First-principles data

compound; symmetry; system; functional; remark; result; observed
CaZnTeO₅; C2/c; (110) surface, 10.1 Å thick film; DFT (PBEsol); -; γ_surf 0.69 J/m²; -
RhCr₃S₆; R-3; Sn-for-Cr substitution (SnCr) (site 2 of 2), 1 of 9 replaced; OFR2; -; "density of electronic states g(E) within roughly 0.4 eV on either side of the Fermi level 0.223 states/eV per atom; spin polarization around the Fermi energy -16.71 %; net magnetic moment of the simulation cell (spin only) 5.188 μ_B; max. atomic spin moment ms 2.847 μ_B"; -
theta-Al₂Cu; I4/mcm; Li-for-Al substitution (LiAl), 25% Li doping; SCAN+rVV10; -; density of electronic states g(E) within roughly 0.4 eV on either side of the Fermi level 0.280 states/eV per atom; -
Ca₂VIr₃; P6₃/mmc; -; DFT (PBEsol); -; bulk elastic modulus 163 GPa; -
CmPd3; Pm-3m; (111) surface, 7.1 Å film; DFT (PBEsol); not the ground state; γ_surf 1.49 J/m²; -
SrMg₅Se₂S₄; C2; -; ωB97X; doubtful: it includes the strain energy of another functional's geometry; mixing energy relative to SrMg₅Se₆ and SrMg₅S₆ in the C2/m structure 12.40 meV atom⁻¹; -
PNO; Cc; S-for-O substitution (SO), 1 of 12 replaced; HSEsol; -; "calculated largest energy gap near the Fermi level 6.124 eV; calculated HOMO-LUMO energy gap ΔEHL 6.124 eV"; -
Ca₄GeSe₅; I4; -; PET-OMAD-S (machine-learned potential); -; "Voigt–Reuss–Hill shear modulus 30.87 GPa; VRH-averaged elastic modulus E 76.14 GPa; elastic modulus C11 107.1 GPa; elastic modulus C12 24.57 GPa; elastic modulus C13 14.21 GPa; elastic modulus C33 108.7 GPa"; -
Zr₄AuGa; P4/mcc; (101) surface, 8.4 Å thick film; HSE06 hybrid DFT; -; electron work function 3.59 eV; -
iron; P6/mmm; -; MEAM (force field); -; atomic volume 11.9 A^3/atom; Fe (Im-3m): volume = 11.76 Å³/atom (298 K, diffraction)
silver aluminum oxide; I-42d; (110) surface, 5.2 Å thick film; DFT-LDA; doubtful: it includes the strain energy of another functional's geometry; γ_surf 1.55 J/m²; -
TiV₃O₆; R3m; -; HSE06 hybrid DFT; -; density of electronic states g(E) within roughly 0.4 eV on either side of the Fermi level 0.322 states/eV per atom; -
Ta₂Rh₂In; I4/mmm; -; r2SCAN meta-GGA; -; atomic volume 16.9 A^3/atom; -
Ti₃ZnAl; C2/c; Si-for-Al substitution (SiAl), 1 of 6 replaced; DFT (PBEsol); -; substitution energy E_sub -0.55 eV; -
Cu₃Au₃In₂; Pmmm; -; r2SCAN meta-GGA; -; "cell parameter a 4.083 Å; lattice parameter b 4.060 Å; unit cell dimension c 7.818 Å; crystal density 12.96 g/cc; average nearest-neighbor distance 2.771 Å; average distance from Cu to its 12 nearest neighbors 2.826 Å"; -
In₃Se₃S; R-3m; -; r2SCAN meta-GGA; -; calculated band-gap energy 0.00 eV; -